First-principles data

| crystal | space group | system | expt. | theory | theoretical band gap [eV] |
|---|---|---|---|---|---|
| rhombohedral Sn3Si2 | No. 160 | - | - | DFT-HSE06 | 0.3 |
| LuScCCl2 | P2/m | - | - | LAK | 1.1 |
| tetragonal Ir3Pt | No. 123 | - | - | DFT (LDA) | 0.0 |
| cubic titanium ditelluride (TiTe2) | No. 227 | - | TiTe2 (P-3m1): band gap = 0 eV (metallic, no gap) | WC+SOC | 0.0 |
| Sc3ZrCu2 | P4/mmm | -1.2% biaxial strain in the (001) plane | - | DFT-HSE06 | 0.0 |
| trigonal WSTe | No. 164 | - | - | DFT (LDA) | 0.0 |
| CsK2Sb | Fm-3m | - | band gap = 1.0 eV | SCAN | 1.5 |
| TcPd2PtO6 | Cmmm | - | - | DFT-PBEsol | 0.0 |
| rhombohedral Mg3Zn2S3Se2 | No. 160 | -0.75% uniaxial strain along [1-100] | - | DFT-HSE06 | 3.1 |
| cubic BaCa | No. 221 | - | - | HSE03 | 0.0 |
| B3 beryllium selenide | - | +0.8% biaxial strain in the (110) plane | unstrained BeSe (F-43m): band gap = 4.2 eV | GLLB-SC | 4.2 |
| Rb2Na2TiTe4 | C222 | - | - | DFT-HSE06 | 2.2 |
| Tl2SnZn2Te4 | C2/m | on the lattice of Cs2SnZn2Te4 | - | DFT (LDA) | 0.4 |
| tetragonal Zn2GeSiN4 | No. 121 | -3% uniaxial strain along [001] | - | DD-RSH-CAM | 3.9 |
| InAl5PAs5 | Pmm2 | at 8 GPa | - | DFT-HSE06 | 1.8 |
| tetragonal CaAu2In | No. 139 | - | - | DFT-PBEsol | 0.0 |
| rhombohedral TlCu2InCl6 | No. 148 | - | - | evGW0@r2SCAN | 3.3 |
| trigonal Al3P2As | No. 156 | -0.75% uniaxial strain along [1-100] | - | PBEsol+D3 | 1.1 |
| hexagonal YCu3B2 | No. 191 | - | - | DFT-HSE06 | 0.0 |
| trigonal Be3CdZn2Se6 | No. 156 | - | - | evGW0@PBEsol | 2.5 |
| tetragonal As2O2Te | No. 139 | - | - | LDA (VWN) | 0.0 |
| monoclinic NaAgF2 | No. 11 | +1% uniaxial strain along [100] | - | DFT-r2SCAN | 1.3 |
| TlAg2InCl6 | R-3 | - | - | DFT-HSE06 | 3.8 |
| monoclinic Cs5H3F2 | No. 12 | -2.4% biaxial strain in the (001) plane | - | DFT-PBEsol | 2.7 |